Task: estimate the PBEsol result for IrPt3 (space group Cmmm).
Answer: volume per atom 14.8 Å^3/atom

Q: What does PBEsol give for CdZnMg4S6 (space group C2/m)?
A: The volume per atom is 17.6 Å^3/atom.

Task: estimate the PBEsol result for InB6P7 (space group Imm2).
Answer: volume per atom 12.9 Å^3/atom

Q: What does LDA give for Pb2ClF5 (space group I4mm)?
A: The volume per atom is 23.3 Å^3/atom.

Q: What does LDA give for beta-Sn (space group I41/amd) (-1% uniaxial strain along [001])?
A: The volume per atom is 25.9 Å^3/atom.
In the lab, unstrained Sn (I41/amd) shows a volume of 27.05 Å³/atom (diffraction).

Task: estimate the PET-OMat-S (machine-learned potential) result for PdMn2Ge (space group P4/mmm).
Answer: volume per atom 13.9 Å^3/atom

Task: estimate the AM05 result for Zr3HfN4 (space group Pmm2).
Answer: volume per atom 11.6 Å^3/atom

Q: What does LDA give for ScTiCu4Al2 (space group P4/mmm)?
A: The volume per atom is 13.3 Å^3/atom.